Computed values

Q: What does r2SCAN meta-GGA give for Sn4Hf5 (space group P63/mcm)?
A: The average volume per atom is 21.6 Å³/atom.

Task: estimate the r2SCAN meta-GGA result for Nb5Sr4O15 (space group C2/c).
Answer: average volume per atom 13.4 Å³/atom

Q: What does r²SCAN+rVV10 give for AgCuBa3 (space group P21/m)?
A: The average volume per atom is 42.6 Å³/atom.

Q: What does HSE06 hybrid DFT give for scheelite lutetium vanadate?
A: The average volume per atom is 11.4 Å³/atom.
In the lab, LuVO4 (I41/amd) shows a volume of 12.80 Å³/atom (298 K, diffraction).

Q: What does r²SCAN+rVV10 give for Ga4As3Se (space group I-42m)?
A: The average volume per atom is 23.6 Å³/atom.

Task: estimate the r²SCAN+rVV10 result for Nb4Bi5KO18 (space group Cm).
Answer: average volume per atom 13.6 Å³/atom

Q: What does HSE06 hybrid DFT give for Al2Zn3Te6 (space group R3)?
A: The average volume per atom is 30.6 Å³/atom.

Task: estimate the r²SCAN+rVV10 result for Rb5As2Br2 (space group Cmce).
Answer: average volume per atom 37.3 Å³/atom

Q: What does r2SCAN meta-GGA give for Ga2Pd5 (space group Pnma)?
A: The average volume per atom is 14.7 Å³/atom.
As measured, it has a volume of 14.69 Å³/atom (diffraction).

Q: What does r2SCAN meta-GGA give for Sc2CdO4 (space group Fd-3m)?
A: The average volume per atom is 13.0 Å³/atom.

Q: What does r2SCAN meta-GGA give for Mg3IrO6 (space group R3)?
A: The average volume per atom is 10.4 Å³/atom.

Task: estimate the r²SCAN+U result for NbCuO3F (space group P-1).
Answer: average volume per atom 12.5 Å³/atom
Measurements on NbCuO3F (P-1) find a volume of 12.44 Å³/atom (diffraction).

Q: What does r²SCAN+U give for Mn3Ca2O8 (space group C2/m)?
A: The average volume per atom is 11.5 Å³/atom.
Experiment gives Mn3Ca2O8 (C2/m) a volume of 11.53 Å³/atom (diffraction).

Q: What does r2SCAN meta-GGA give for RuTi15Bi16O56 (space group P-1)?
A: The average volume per atom is 12.8 Å³/atom.

Q: What does r2SCAN meta-GGA give for FeMg3Sc4 (space group P4/mmm)?
A: The average volume per atom is 21.7 Å³/atom.

Task: estimate the GGA-PBEsol result for Hf4CO (space group P21/c).
Answer: average volume per atom 15.4 Å³/atom